| compound | space group | system | functional | remark | result | expt. |
|---|---|---|---|---|---|---|
| MgLaMn2Al | I-4m2 | - | PET-OMat-S (machine-learned potential) | doubtful: it relaxed to a cell whose proportions differ from the given one's by over 8% | lowest optical phonon at the zone centre (negative if imaginary) 108.0 cm⁻¹ | - |
| FrK2I2Br | Cm | - | TM | - | volume 44.7 Å³/atom | - |
| Cs2Pd3Se4 | Fmmm | - | rMS-RPBEl | doubtful: it relaxed to a cell whose proportions differ from the given one's by over 8% | volume 34.0 Å³/atom | - |
| CoPt2Ni | C2/m | - | EAM (force field) | - | volume 12.8 Å³/atom | - |
| Cr7Ir | I4/mmm | - | PBEsol | doubtful | lowest optical phonon at the zone centre (negative if imaginary) 129.8 cm⁻¹ | - |
| InGa2P3 | I-4m2 | - | PET-OMat-S (machine-learned potential) | - | lowest optical phonon at the zone centre (negative if imaginary) 72.73 cm⁻¹; mean lattice thermal conductivity at 300 K 44.13 W/(m K); lattice thermal conductivity across the c axis at 300 K 50.18 W/(m K); mean lattice thermal conductivity at 300 K with a single isotope of each element 45.97 W/(m K) | - |
| PdAl | R-3m | - | r²SCAN | - | bulk modulus 172 GPa | - |
| Cd4Zn2STe5 | P3m1 | - | r²SCAN | without LO-TO splitting | highest zone-center phonon 278 cm-1 | - |
| Ga2AlPSb2 | P3m1 | - | SCAN | - | theoretical band gap 0.41 eV | - |
| SnSi7 | I-42m | at p = 2 GPa | GFN1-xTB (tight binding) | - | volume 22.4 Å³/atom | - |
| Sc2Si4O11 | P-1 | - | TASK | doubtful | electron effective mass 2.69 m_e | - |
| Pb3SnTe4 | P4/mmm | - | r2SCAN+rVV10 | doubtful: it includes the strain energy of another functional's geometry | formation energy -0.45 eV/atom | - |
| YNbO4 | C2/m | - | N12-SX | - | theoretical band gap 5.14 eV | YNbO4 (C2/c): band gap 4.1 eV (powder, absorption edge and luminescence excitation) |
| Al4PAs2Sb | I-42m | - | r²SCAN | - | lowest optical phonon at the zone centre (negative if imaginary) 97.66 cm⁻¹; mean lattice thermal conductivity at 300 K 41.00 W/(m K); lattice thermal conductivity across the c axis at 300 K 41.74 W/(m K); lattice thermal conductivity along the c axis at 300 K 39.52 W/(m K); mean lattice thermal conductivity at 300 K with a single isotope of each element 41.63 W/(m K) | - |
| SnSiO4 | P-42_1m | - | HSE06 | - | theoretical band gap 4.06 eV | - |
| TiNb5 | C2/m | - | PET-OMat-S (machine-learned potential) | - | lowest optical phonon at the zone centre (negative if imaginary) 112.0 cm⁻¹ | - |
| Ga4Al2P3As3 | P-4m2 | - | PBEsol | - | volume 21.4 Å³/atom | - |
| LuNi2B2C | I4/mmm | uniaxial strain ε = +1.5% along [001] | PBEsol | - | volume 10.3 Å³/atom | - |
| RbSr2O6At | R-3 | - | r²SCAN | - | formation energy -1.78 eV/atom | - |
| Hf2ZrIr6Pt3 | C2/m | - | r²SCAN | without LO-TO splitting | highest zone-center phonon 214 cm-1 | - |
| SrAg2PbCl6 | R-3 | at p = 4.5 GPa | PBEsol | - | volume 24.1 Å³/atom | - |
| GaN | - | [0001]–[1-100] shear strain: +1.5% | LDA | - | energy relative to the unstrained cell 0.737 meV/atom; shear stress 1.359 GPa | - |
| MgCdSi2Sb2As2 | C2 | - | HSE06 | - | density 4.547 g/cm³; mean distance to the nearest neighbour 2.504 Å; lattice constant a 8.650 Å; lattice constant b 11.38 Å; lattice constant c 6.057 Å; β of the conventional cell 134.1 ° | - |
| SrTiF6 | R-3m | (0001)-plane biaxial strain: -2.25%, cell clamped out of plane | HSE06+BSE | - | binding energy of the lowest direct exciton 2.758 eV; energy of the lowest bright exciton 4.607 eV; refractive index at 589 nm with excitons 1.680 | - |